Calculated properties

According to the RPA on formation and cohesion (on r2SCAN's orbitals), MnCoNiSi (manganese cobalt nickel silicide) [F-43m] (remark: from α-Mn and ferromagnetic hcp Co) has a random-phase-approximation (RPA) formation energy of -0.29 eV per atom.
In the lab, Fe2O3 (α, R-3c) shows a formation enthalpy of -824.2 kJ/mol (298 K). At the the RPA on formation and cohesion (on r2SCAN's orbitals) level, Fe$_2$O$_3$ (iron oxide) [C2/m] (remark: from ferromagnetic bcc Fe and O2 molecules) shows a random-phase-approximation (RPA) formation energy of -1.66 eV per atom.
At the the RPA on formation and cohesion (on r2SCAN's orbitals) level, Th$_3$PaC$_4$ (thorium protactinium carbide) [P4/mmm] shows a random-phase-approximation (RPA) formation energy of -0.49 eV per atom.
At the the RPA on formation and cohesion (on r2SCAN's orbitals) level, Nowotny–Juza LiMgAs (remark: from grey As) shows a random-phase-approximation (RPA) formation energy of -0.90 eV per atom.
Measurements on ScPt3 (Pm-3m) find a formation enthalpy of -380 kJ/mol. According to the RPA on formation and cohesion (on r2SCAN's orbitals), L12 ScPt$_3$ has a random-phase-approximation (RPA) formation energy of -1.09 eV per atom and a RPA cohesive energy of 6.26 eV per atom.
According to the RPA on formation and cohesion (on r2SCAN's orbitals), MgHfAs$_2$ (magnesium hafnium arsenide) [R-3m] (remark: from grey As) has a random-phase-approximation (RPA) formation energy of -0.85 eV per atom.
According to the RPA on formation and cohesion (on r2SCAN's orbitals), tetragonal Cr$_2$B has a random-phase-approximation (RPA) formation energy of -0.37 eV per atom and a RPA cohesive energy of 4.65 eV per atom.
According to the RPA on formation and cohesion (on r2SCAN's orbitals), the Fe-Ti-Al compound Fe$_2$TiAl [Fm-3m] (remark: from hcp Ti) has a random-phase-approximation (RPA) formation energy of -0.40 eV per atom.
According to the RPA on formation and cohesion (on r2SCAN's orbitals), TaGeSb [P4/nmm] has a random-phase-approximation (RPA) formation energy of -0.28 eV per atom and a RPA cohesive energy of 5.17 eV per atom.
According to the RPA on formation and cohesion (on r2SCAN's orbitals), B2 FeCo (remark: from ferromagnetic hcp Co) has a random-phase-approximation (RPA) formation energy of -0.12 eV per atom.
According to the RPA on formation and cohesion (on r2SCAN's orbitals), the V-Mo-Tc compound V$_6$MoTc$_2$ [P-3m1] has a random-phase-approximation (RPA) formation energy of -0.26 eV per atom.